Volume: calculated and measured

MoSi2-type Hf2Cu: calculated: LDA 17.46 Å³/atom; vdW-DF3-opt2 18.31 Å³/atom; HSE06 19 Å³/atom; PBE0 19.01 Å³/atom; PBE+D3 18.22 Å³/atom; r2SCAN 18.53 Å³/atom; PBE 18.87 Å³/atom; PET-MAD (a learned potential that was trained on r2SCAN), at its own relaxed structure and not DFT's 18.41 Å³/atom | experiment: 18.64 Å³/atom (diffraction)
C12H16CoN6O2S2 (P-1): calculated: r2SCAN+rVV10 10.34 Å³/atom | experiment: 11.09 Å³/atom (293 K, diffraction)
NaBS2 (R-3c): calculated: r2SCAN+rVV10 19.88 Å³/atom; r2SCAN 20.47 Å³/atom | experiment: 20.65 Å³/atom (diffraction)
Ca2Fe2Si5O14(OH) (P-1): calculated: r2SCAN+U 11.28 Å³/atom | experiment: 11.68 Å³/atom (diffraction)
Ca3(BH4)3(BO3) (Cmc21): calculated: r2SCAN 9.54 Å³/atom | experiment: 9.69 Å³/atom (298 K, diffraction)
CsBiGeS4 (P21/c): calculated: r2SCAN 29.73 Å³/atom; PBE 30.73 Å³/atom; BEEF-vdW 31.54 Å³/atom; RPBE 35.21 Å³/atom; HSE06 30.55 Å³/atom; r2SCAN-L 29.32 Å³/atom; PBE0 30.49 Å³/atom; r2SCANh 29.8 Å³/atom | experiment: 28.72 Å³/atom (153 K, diffraction)
LiSiBO4 (I-4): calculated: PBEsol 9.484 Å³/atom; r2SCAN+D4 9.31 Å³/atom; r2SCAN+rVV10 9.3 Å³/atom; SevenNet-0 (machine-learned potential) 9.741 Å³/atom; SevenNet-l3i5+D3(BJ) (machine-learned potential) 9.476 Å³/atom; PBE 9.71 Å³/atom; HSE06 9.43 Å³/atom; r2SCAN 9.4 Å³/atom | experiment: 9.29 Å³/atom (diffraction)
K4CdCl6 (R-3c): calculated: MACE-MPA-0 (machine-learned potential) 30.44 Å³/atom; r2SCAN+rVV10 27.83 Å³/atom; r2SCAN 28.65 Å³/atom; HSE06 29.57 Å³/atom; PBEsol 28.03 Å³/atom | experiment: 27.64 Å³/atom (diffraction); 28.19 Å³/atom (diffraction); 28.41 Å³/atom (diffraction)
CH6O8P2Pu (P21/c): calculated: r2SCAN+rVV10 9.65 Å³/atom | experiment: 9.93 Å³/atom (100 K, diffraction)
Na2B8O13 (P21/c): calculated: vdW-DF3-opt2 10.35 Å³/atom; r2SCAN0 10.31 Å³/atom; BLYP 11.65 Å³/atom; HSE06 10.86 Å³/atom; PBEsol 10.74 Å³/atom; PBE0 10.88 Å³/atom; PBE 11.25 Å³/atom; optB88-vdW 10.41 Å³/atom | experiment: 10.47 Å³/atom (diffraction); 10.60 Å³/atom (diffraction)
DyCu2In (Fm-3m): calculated: r2SCAN 17.74 Å³/atom | experiment: 17.91 Å³/atom (diffraction)
Na4NpO4(OH)3·2H2O (P-1): calculated: r2SCAN 10.96 Å³/atom | experiment: 11.22 Å³/atom (293 K, diffraction)